DFT results

Q: What does GW (G₀W₀@PBE) give for Ag1 Cl2 Cu1 (P4/mmm, #123)?
A: The computed band gap is 1.1 eV.

In the lab, Si (adamantine, Fd-3m) at ambient pressure shows a band gap of 1.12 eV (300 K).
Q: What does DFT-PBE give for simple cubic Si (at 2.5 GPa)?
A: The computed band gap is 0.0 eV.

Q: What does rev-vdW-DF2 give for Hf3 S1 Se5 (R3, #146) (+1% biaxial strain in the (0001) plane)?
A: The computed band gap is 0.5 eV.

Q: What does GFN1-xTB (tight binding) give for Mo1 Nb3 S5 Se3 (Cm, #8) (remark: doubtful: it relaxed to a cell whose proportions differ from the given one's by over 8%)?
A: The computed band gap is 0.0 eV.

Measurements on Mo0.5W0.5Se2 (monolayer, P63/mmc) find an optical gap of 1.63 eV (monolayer, 12 K, photoluminescence).
Q: What does HSE06@PBE give for Mo1 Se4 W1 (P$\bar{6}$m2, #187)?
A: The computed band gap is 1.3 eV.

Task: estimate the DFT-PBEsol result for half-Heusler ZrPdSn (+1.5% biaxial strain in the (111) plane, other dimensions held).
Answer: computed band gap 0.4 eV

Q: What does DFT (LDA) give for Al1 Re2 (I4/mmm, #139) (on the lattice of Au2Al)?
A: The computed band gap is 0.0 eV.

Task: estimate the DFT (LDA) result for an ultrathin sheet of Pb1 Se1 (+2% biaxial strain in its plane).
Answer: computed band gap 1.1 eV

Q: What does DFT-PBE give for Au3 Ga1 Mg3 Sb1 (R3m, #160) (on the lattice of Ag3Au3GaSb)?
A: The computed band gap is 0.0 eV.

Task: estimate the AM05 result for Ge1 Mn1 Pt1 (P6$_{3}$/mmc, #194).
Answer: computed band gap 0.0 eV

Measurements on Ga1 N1 (P63mc) find a band gap of 3.4 eV (2H).
Task: estimate the PBE+D3(BJ) result for Ga1 N1.
Answer: computed band gap 1.7 eV

Q: What does DFT-PBEsol give for Mo6CoAg (Pm-3) (+1.6% biaxial strain in the (001) plane)?
A: The computed band gap is 0.0 eV.

Task: estimate the GW (G₀W₀@LDA) result for Hf1 O4 Zr1 (P$\bar{4}$m2, #115).
Answer: computed band gap 6.1 eV

Task: estimate the PBE0@PBE result for O6 Pb2 Se1 Te1 (Pm, #6) (-3% uniaxial strain along [010]).
Answer: computed band gap 4.2 eV

Q: What does r²SCAN+D4 give for Bi2Sb2S3Te3 (Cm)?
A: The computed band gap is 0.2 eV.

Task: estimate the DFT (LDA) result for S8 Sn3 Ti1 (P$\bar{3}$m1, #164).
Answer: computed band gap 0.3 eV